DFT results

| formula | space group | system | method | remark | speed of sound (longitudinal, polycrystalline) [km/s] | isotropic aggregate VS [km/s] | Debye temperature from elastic constants [K] | expt. |
|---|---|---|---|---|---|---|---|---|
| MnFePd6 | Fm-3m | - | PET-OMat-S (machine-learned potential) | - | 4.730 | 2.409 | 326.9 | - |
| CoMgAl₄O₈ | F4̄3m, no. 216 | - | PET-OMat-S (machine-learned potential) | - | 8.943 | 4.952 | 768.6 | - |
| K6CdCl8 | Fm-3m | - | PET-MAD-S 1.6 (machine-learned potential) | - | 3.803 | 2.142 | 223.1 | - |
| RhCuAl₂ | Fm3̄m, no. 225 | - | PET-OMat-S (machine-learned potential) | - | 5.682 | 2.739 | 385.4 | - |
| HfN | Fm-3m | on the lattice of TiN | PET-OMat-S (machine-learned potential) | - | 7.229 | 3.416 | 538.0 | unstrained HfN (NaCl type, Fm-3m): Debye temperature 291 K (298 K, diffraction, X-ray Debye-Waller factors) |
| rock-salt tin monosulfide | Fm3̄m, no. 225 | - | r2SCAN | - | 4.515 | 2.562 | 292.5 | SnS (Pnma): longitudinal speed of sound 3715 m/s (ultrasonic pulse echo), transverse speed of sound 1701 m/s, or 1.701 km/s (ultrasonic pulse echo); SnS (orthorhombic, Pnma): Debye temperature 270 K (80 K) |
| antiperovskite Ca₃PbO | Pm3̄m, no. 221 | - | PBE | doubtful | 4.619 | 2.869 | 328.0 | - |
| ZrNbCl₆ | Fm3̄m, no. 225 | - | SevenNet-0 (machine-learned potential) | - | 4.640 | 2.554 | 269.8 | - |
| Sc₂FeSe₄ | Fd3̄m, no. 227 | - | PET-OMat-S (machine-learned potential) | - | 4.232 | 1.854 | 216.2 | - |
| perovskite barium stannate | - | started as Pm-3m | PBE | doubtful | 5.911 | 3.588 | 477.9 | longitudinal speed of sound 6373 m/s (ceramic, 95% dense, ultrasonic pulse-echo), transverse speed of sound 3.81 km/s (at 95% of the theoretical density, at room temperature, by ultrasonic pulse-echo, on a sintered polycrystal), Debye temperature 522 K (polycrystal, 95% dense, from elastic constants, ultrasonic pulse-echo sound speeds) |
| Ag₃Ni | Pm3̄m, no. 221 | - | SevenNet-0 (machine-learned potential) | - | 3.505 | 1.517 | 201.6 | - |
| TiN (titanium nitride) | - | on the lattice of ScN | MACE-MPA-0 (machine-learned potential) | - | 7.255 | 4.370 | 637.1 | unstrained TiN (B1, Fm-3m): Debye temperature 636 K (calorimetric, computed per mole of metal atoms only, low-temperature specific heat) |